Computed values

Calculations on InS (space group #194) (started as NiAs type) with PET-OMAD-S (machine-learned potential) (remark: doubtful: it includes the strain energy of another functional's geometry) yield a relative total energy (P63/mmc phase taken as zero) of 122.3 meV atom⁻¹.
With PET-MAD-S 1.6+D3(BJ) (machine-learned potential), we obtain for CdI2-type MgBr₂ (+1% biaxial strain in the (0001) plane, other dimensions held) a lowest optical-branch frequency at the BZ center (negative for an imaginary mode) of 97.38 cm⁻¹.
With r2SCAN+rVV10, we obtain for NiFe2 (space group Fm-3m) an electronic density of states near the Fermi level (within about 0.2 eV) of 0.777 states/eV per atom, a Fermi-surface average of vF of 3.474 10⁵ m/s, a spin polarisation in the vicinity of the Fermi level of -69.20 % and a largest local magnetic moment (spin contribution) of 3.064 μB.
Calculations on KNbH₃ (space group #221) with DFT-PBE yield a formation energy per atom of 0.2 eV per atom.
With r2SCAN+D3(BJ), we obtain for fluorite-type MgF₂ (remark: doubtful) a lowest optical-branch frequency at the BZ center (negative for an imaginary mode) of 282.2 cm⁻¹.
With DFT-PBEsol, we obtain for HfTa₂O₆ (space group #164) (on the lattice of HfZr2O6) an electronic density of states near the Fermi level (within about 0.2 eV) of 0.404 states/eV per atom.
With DFT-PBEsol, we obtain for ordered Hf₀.₅Ti₀.₅O₂ (space group #119) (+1.5% shear strain between [110] and [001]) (remark: doubtful: the cells may differ in a second way, such as a distortion that only some of them made, so their differences needn't come from the stated change) an average electron effective mass of 0.96 m_0.
When Ag (Fm-3m) is measured, the shear modulus is 30.3 GPa (293 K, isotropic aggregate), the Young's modulus is 75.8 GPa (298 K), the C11 is 124 GPa (single crystal, 300 K), the C12 is 93 GPa (single crystal, 300 K), the C44 is 46.1 GPa and the Poisson's ratio is 0.367 (293 K, isotropic aggregate). With EAM (force field), we obtain for 3C-Ag a G_VRH of 29.82 GPa, a polycrystalline Young's modulus (Hill) of 81.67 GPa, a stiffness matrix element C11 of 124.7 GPa, a stiffness matrix element C12 of 93.76 GPa, a stiffness matrix element C44 of 46.22 GPa and a Poisson's ratio (Hill) of 0.369.